{"compound": "CdPb3S4", "space_group": "P4/mmm, tetragonal", "system": "P4/mmm order", "method": "PBEsol", "volume [Å³ per atom]": 24.4}
{"compound": "Ba2GeSe4", "space_group": "P21/m, monoclinic", "method": "PBEsol", "hole mass (harmonic mean over directions) [m_e]": 0.355}
{"compound": "C10H6O6", "space_group": "C2/c, monoclinic", "system": "at 4.5 GPa", "method": "PET-OMAD-S+D3(BJ) (machine-learned potential)", "volume [Å³ per atom]": 8.1, "lab value": "C10H6O6 (C2/c) at ambient pressure: volume = 10.47 Å³/atom (296 K, diffraction)"}
{"compound": "AlTlF6", "space_group": "R-3, rhombohedral", "method": "SevenNet-0 (machine-learned potential)", "bulk modulus [GPa]": 27}
{"compound": "Rh3Li2NaO6", "space_group": "R-3, rhombohedral", "method": "MACE-MPA-0+D3(BJ) (machine-learned potential)", "lowest optical phonon at the zone centre (negative if imaginary) [cm⁻¹]": 69.06}
{"compound": "Zr5Mo2", "space_group": "I4/mmm", "method": "HSE03", "calculated band gap [eV]": 0.00}
{"compound": "GaPd2Ti2Sb", "space_group": "Ama2, orthorhombic", "system": "at 2.5 GPa", "method": "r²SCAN0", "calculated smallest direct gap [eV]": 1.648}
{"compound": "GaIrCaSrO6", "space_group": "Cm, monoclinic", "system": "+2% uniaxial strain along [001]", "method": "PBEsol", "remark": "doubtful: two programs disagree under PBEsol", "density of states within about 0.2 eV of the Fermi level [states/eV per atom]": 0.518, "spin polarisation near the Fermi level [%]": -34.54}